DFT results

We ran LAK on YNb in #166 and found that its heat of formation is 0.50 eV per atom. We ran TPSS on a two-dimensional structure of SnBiInTe4 (+1.5% biaxial strain in its plane) and found that its effective mass of electrons is 0.28 m₀. We ran DFT-PBE on Ti2N2O in #139 and found that its bulk modulus B0 is 169 GPa. When MgCdZnO3 in #44 is calculated with DFT-PBE, the computed energy gap is 0.76 eV. We ran HSE06@PBE on a two-dimensional structure of arsenic selenide (As2Se3) and found that its computed energy gap is 2.15 eV. We ran DFT-HSE06 on a sheet of SnGaSbSe4 (remark: doubtful) and found that its electron affinity (EA) is 4.44 eV. Experimentally, unstrained GaAs (F-43m) has a highest zone-centre phonon of 267.5 cm⁻¹ (zone-centre TO phonon). When gallium arsenide (GaAs) (-3% biaxial strain in the (001) plane) is calculated with bond-order (force field) (remark: without LO-TO splitting), the highest-frequency Γ mode without LO–TO splitting is 318 cm⁻¹. When Mg6O5S in #10 (-2.25% uniaxial strain along [010], other dimensions held) is calculated with DFT-PBEsol, the computed smallest valence-to-conduction band gap at the same k-point is 1.757 eV. We ran SevenNet-l3i5 (machine-learned potential) on LiFe6SnGe3 in #160 (-2.4% biaxial strain in the (0001) plane, other dimensions held) and found that its energy relative to the unstrained structure is 12.92 meV per atom and its ⟨σ∥⟩ (tension positive) is -6.906 GPa. We ran r²SCAN+rVV10 on Ba3ZrOsO7 in #107 (on the lattice of Sr3ZrOsO7) (remark: doubtful: the run may have ended in a false, metastable or unconverged electronic or spin state) and found that its magnetic moment is 0.03 μ_B/atom. When CdPTe3 in #12 (+3.6% biaxial strain in the (001) plane, other dimensions held) is calculated with PBE+D3(BJ), the energy relative to the unstrained structure is 17.68 meV per atom and the ⟨σ∥⟩ (tension positive) is 2.542 GPa. When NaLiTe2 in P63/mmc is calculated with DFT-PBEsol, the volume per atom is 28.4 A^3/atom.